Rb3TlCl4 (space group I4/mmm), -3% biaxial strain in the (100) plane by r2SCAN+SOC -> volume 33.5 Å3/atom
La2PtCuGe2 (space group P-6m2) by PBEsol -> volume 21.9 Å3/atom
Ti2Nb2CN3 (space group Amm2) by PBEsol -> volume 10.3 Å3/atom
YRh2PtB (space group P4/mmm) by PET-OMat-S (machine-learned potential) -> volume 15.2 Å3/atom
Ta3Pt4Cu (space group Pmmm) by PET-MAD-S 1.6 (machine-learned potential) -> volume 15.6 Å3/atom
Pt2B (space group Pnnm) by r2SCAN -> volume 13.1 Å3/atom
ScO2 (space group P-1), +3% uniaxial strain along [001] by HSE03 -> volume 11.0 Å3/atom
TiNbGaAl (space group Pmmm), -1% biaxial strain in the (100) plane by HSE06 -> volume 15.9 Å3/atom
Mg4Hg2Te3S3 (space group P1) by PBEsol -> volume 28.2 Å3/atom
CaF2 (space group Fm-3m), -2.25% uniaxial strain along [111] by LDA -> volume 12.4 Å3/atom [experiment: unstrained CaF2 (Fm-3m): volume = 13.59 Å³/atom (diffraction)]
Hf2Rh2AsP (space group P-4m2) by PBEsol -> volume 17.6 Å3/atom
Mg4STe2Se (space group Pm) by SevenNet-l3i5 (machine-learned potential) -> volume 29.5 Å3/atom
Hg4S2SeTe (space group I-42m) by LDA -> volume 27.7 Å3/atom
Sc2BiO2 (space group I4/mmm) by SevenNet-0 (machine-learned potential) -> volume 17.9 Å3/atom
Sr2RuGa (space group R3m) by GAM -> volume 32.9 Å3/atom
Sn2HfSiO6 (space group R3), -2% biaxial strain in the (0001) plane by r2SCAN+rVV10 -> volume 14.8 Å3/atom
Cs2SnBrI3 (space group Immm) by PBEsol -> volume 47.5 Å3/atom
ScZrRuPt (space group F-43m), +2% biaxial strain in the (001) plane by r2SCAN -> volume 17.6 Å3/atom
wulfenite (PbMoO4) (space group I41/a) by LDA -> volume 14.0 Å3/atom [experiment: volume = 14.88 Å³/atom (diffraction)]
Ga2B3As3Sb2 (space group Imm2) by PET-MAD-S 1.6 (machine-learned potential) -> volume 18.8 Å3/atom
Ru3CuAl2 (space group P3m1) by AM05 -> volume 13.5 Å3/atom
K2MgGeSeS3 (space group Cm) by MS-B86bl -> volume 26.6 Å3/atom
ordered AuBr0.5I0.5 (space group P-421m) by PET-MAD-S 1.6+D3(BJ) (machine-learned potential) -> volume 29.4 Å3/atom
SrAgZn2Ga (space group Imm2) by PBEsol -> volume 20.4 Å3/atom